Experimentally, unstrained TeO2 (alpha-TeO2 (paratellurite), P41212) has a smallest direct gap of 3.79 eV (powder, diffuse reflectance spectroscopy).
Task: estimate the DD-RSH-CAM result for paratellurite (tellurium(IV) oxide) ((001) plane strained biaxially by +1%).
Answer: theoretical lowest direct bandgap 4.809 eV and median photon energy of the optical transitions 8.116 eV

Q: What does GW (G₀W₀@r²SCAN) give for Cs2PbTe2 (Ibam) (+2.4% biaxial strain in the (001) plane)?
A: The theoretical lowest direct bandgap is 2.608 eV.

Task: estimate the DD-r²SCANH result for lead zirconate titanate 50/50 (P4/mmm).
Answer: theoretical lowest direct bandgap 2.979 eV

Task: estimate the HSE06 result for Mg3Cd2HgSe6 (P3m1).
Answer: theoretical lowest direct bandgap 1.614 eV and m$_h$* (harmonic average over directions) 0.398 m_0

Q: What does vdW-DF2 give for NaAlSiO$_4$ (I$\bar{4}$)?
A: The theoretical lowest direct bandgap is 4.626 eV.

Q: What does HSE06 give for ThTlLiSe$_3$ (Cmcm)?
A: The theoretical lowest direct bandgap is 2.942 eV and the median photon energy of the optical transitions is 5.274 eV.

Task: estimate the HSEsol result for MgSc$_2$HfO$_6$ (P$\bar{6}$m2).
Answer: theoretical lowest direct bandgap 2.122 eV

Q: What does HSE03+SOC give for ordered RbTe0.5Se0.5S2 (P1, no. 1) (-2.4% strain applied along the [001] axis)?
A: The theoretical lowest direct bandgap is 1.846 eV.